First-principles data

## CdGa2As2 in Cmmm, at 2 GPa
PBE+D3(BJ) results
cell volume per atom: 19.8 Å3/atom

## ordered CdHf0.5Ti0.5O3 in R3, no. 146, (0001) plane strained biaxially by +2%
PET-OMat-S (machine-learned potential) results
strain energy: 9.399 meV/atom
average in-plane stress (tensile positive): 6.023 GPa

## HfO6SnSr2 in I4/m, no. 87, uniaxial [110] strain of +2%
SevenNet-0+D3(BJ) (machine-learned potential) results
strain energy: 3.561 meV/atom
uniaxial stress σ (positive in tension): 4.143 GPa

## ordered Ta0.5Nb0.5SSe, sheet, uniaxial strain ε_xx = -1%, x ∥ shortest lattice vector
PBEsol results
density of states within about 0.2 eV of the Fermi energy: 0.520 states/eV per atom
strain energy: 0.984 meV/atom
in-plane uniaxial stress (+ tensile, − compressive): -0.927 N/m

## CdI4Pb in P3m1, no. 156
r2SCAN+rVV10 results
cell volume per atom: 38.8 Å3/atom

## forsterite (Mg2O4Si) in Pnma, no. 62, uniaxial [100] strain of -4.5%, laterally clamped
PET-OMat-S (machine-learned potential) results
strain energy: 13.52 meV/atom
uniaxial stress σ (positive in tension): -9.360 GPa

## Cl3F3Y2 in P-6m2, no. 187
PET-MAD-S 1.6 (machine-learned potential) results
cell volume per atom: 17.0 Å3/atom

## delafossite CuLaO2 in R-3m, no. 166
B3LYP results
computed direct band gap: 4.528 eV

## AgErNi4 in F-43m, no. 216, (001) plane strained biaxially by -1.5%
PET-OMat-S (machine-learned potential) results
strain energy: 4.446 meV/atom
average in-plane stress (tensile positive): -3.494 GPa

## IrSe2 in P4_2/mnm, no. 136
LAK results
density of states within about 0.2 eV of the Fermi energy: 1.161 states/eV per atom

## Al3MoTi4 in Cm, no. 8
r2SCAN results
cell volume per atom: 16.1 Å3/atom

## GePd2 in Pnma, no. 62
PBE results
remark: doubtful: it includes the strain energy of another functional's geometry
E_form: -0.50 eV/atom

## GaInAsBi in P3m1, +2% biaxial strain in the (11-20) plane, other dimensions held
PBE+D3(BJ) results
computed E_gap: 0.00 eV

## Al6GaN7 in R3m, no. 160, pressure: 5 GPa
PBE+D3 results
harmonic average of the effective mass of holes over crystal directions: 0.762 m_e

## SiC in P3m1, at 1 GPa
rev-vdW-DF2 results
lattice parameter a: 2.789 Å
c-axis lattice parameter: 9.752 Å
density: 3.040 g/cm3
average nearest-neighbor distance: 1.791 Å
shortest Si–neighbor distance in the first coordination shell: 1.765 Å
longest Si bond length in the first coordination shell: 1.977 Å
experiment: SiC (phase not stated) at ambient pressure: density 3.21 g/cm³ (platelets)

## Co5CuNi2 in P3m1, no. 156, same cell size and shape as Co5Ag2Cu
PBE results
net spin moment: 1.21 μ_B/atom

## α-Ga2O3 in R-3c
MACE-MPA-0 (machine-learned potential) results
cell volume per atom: 10.0 Å3/atom
experiment: Ga2O3 (C2/m): volume 10.44 Å³/atom (273 K, diffraction)

## GaGe2Ta in P6_3mc, no. 186
PBE results
remark: doubtful
density of states within about 0.2 eV of the Fermi energy: 0.292 states/eV per atom

## GaGe2SbTe5 in P3m1, no. 156, (0001) plane strained biaxially by -2%
rev-vdW-DF2 results
density of states within about 0.2 eV of the Fermi energy: 0.347 states/eV per atom
strain energy: 5.419 meV/atom
average in-plane stress (tensile positive): -1.487 GPa

## Ba2CoMoO6 in Fm-3m, +2% biaxial strain in the (001) plane
SevenNet-l3i5 (machine-learned potential) results
cell volume per atom: 14.0 Å3/atom
experiment: unstrained Ba2CoMoO6 (Fm-3m): volume 13.22 Å³/atom (diffraction)

## Co2GeSi in P21, -1.5% uniaxial strain along [100]
MACE-MPA-0+D3(BJ) (machine-learned potential) results
strain energy: 2.514 meV/atom
uniaxial stress σ (positive in tension): -4.902 GPa

## vacancy-ordered double perovskite Cl6Cs2Sn, uniaxial [001] strain of +2.4%
PBEsol results
lowest zone-centre optic mode frequency (negative when imaginary): 42.66 cm-1
average ε_∞: 2.949
direction-averaged n(0): 1.717
experiment: unstrained Cl6Cs2Sn (cubic, Fm-3m): refractive index 1.672 (at 589 nm)

## BaF2I2Mg in Cm, no. 8
PET-MAD-S 1.6 (machine-learned potential) results
cell volume per atom: 27.5 Å3/atom

## Co2RuTa in P4/mmm, no. 123
LDA results
cell volume per atom: 12.2 Å3/atom